| Compound | Symmetry | Case | Functional | Result | observed |
|---|---|---|---|---|---|
| ZnO | I4cm | - | PBEsol | formation energy -1.4 eV/atom | ZnO (zincite, P63mc): formation enthalpy -348 kJ/mol (298 K) |
| InAl8 | I4/mmm | (100) surface, 17.6 Å film | r2SCAN | work function 4.1 eV | - |
| ordered SrSe0.8Te0.2 | I4/m | antimony incorporated on the selenium sublattice (SbSe), 1 in 16 | r2SCAN+D4 | substitutional energy 3.5 eV | - |
| NbNi3 | - | (0001) film, about 13 Å thick, with Ti for the outermost Nb | r2SCAN | work function 4.8 eV | - |
| MoIr3 | P63/mmc | cobalt incorporated on the iridium sublattice (CoIr), 1 in 18 | HSE12s | density of states within about 0.4 eV of the Fermi energy 0.511 states/eV per atom | - |
| RbK2OsO4 | I-4m2 | (100) surface plane, 6.3 Å film | PBEsol | maximum spin magnetic moment on a single atom 0.389 μB | - |
| LaO | - | (110) thin film, about 10 Å thick, with Nd for the outermost La | PBEsol | work function 2.0 eV | - |
| metacinnabar (HgS) | - | oxygen incorporated on the sulfur sublattice (OS), 12.5% O | r2SCANh | computed largest Eg near the Fermi energy 0.231 eV; computed E_LUMO − E_HOMO 0.231 eV | HgS (F-43m): optical gap 0.54 eV (film, absorption edge from transmission and reflection) |